With MACE-MPA-0 (machine-learned potential), we obtain for W4IrPtNi2Al8 [Fmm2] (remark: doubtful: it relaxed to a cell whose proportions differ from the given one's by over 8%) a volume of 14.1 Å³/atom.
With r²SCAN, we obtain for Ir2ZnAl [Pm-3m] a volume of 13.5 Å³/atom.
Calculations on Co4In3Sn3 [P2/c] with r²SCAN yield a volume of 17.3 Å³/atom.
Calculations on CrNi2Al3 [P4/mmm] with GGA-PBEsol (remark: not the ground state) yield a volume of 12.2 Å³/atom.
Calculations on SrCaMgPAs [Cmc2_1] (+1.2% biaxial strain parallel to (100)) with GGA-PBEsol yield a volume of 25.8 Å³/atom.
Calculations on La2ScAlO6 [R-3] with HSE06 yield a volume of 12.0 Å³/atom.
Experimentally, NiFe (P4/mmm) has a volume of 11.49 Å³/atom (diffraction). Calculations on NiFe [Pm-3m] with r²SCAN yield a volume of 11.5 Å³/atom.
Calculations on CdPb2SnS4 [C2/m] with LDA yield a volume of 22.9 Å³/atom.
With r²SCAN, we obtain for Fe3Ir [P6_3/mmc] (-1.5% biaxial strain parallel to (0001)) a volume of 10.8 Å³/atom.
Experimentally, PtSi (Pnma) has a volume of 14.79 Å³/atom (diffraction). With HSE06, we obtain for PtSi (platinum silicide) [Pmmn] a volume of 14.6 Å³/atom.
With PET-OMAD-S (machine-learned potential), we obtain for PtAg3 [Pm-3m] a volume of 16.1 Å³/atom.
With r²SCAN, we obtain for Sc3Ru2Ga [P4/mmm] (+1% biaxial strain in the (001) plane) a volume of 17.3 Å³/atom.
With GGA-PBEsol, we obtain for Ni6PtGe4 [P3m1] a volume of 12.9 Å³/atom.
Calculations on CsBe4As3 [P4/mmm] with PBEsol+D3 yield a volume of 18.0 Å³/atom.
With SevenNet-l3i5 (machine-learned potential), we obtain for AgScTe2 [I-42d] a volume of 34.9 Å³/atom.
With mBEEF, we obtain for CsFeSb [P4/nmm] (pressure: 2 GPa) a volume of 30.0 Å³/atom.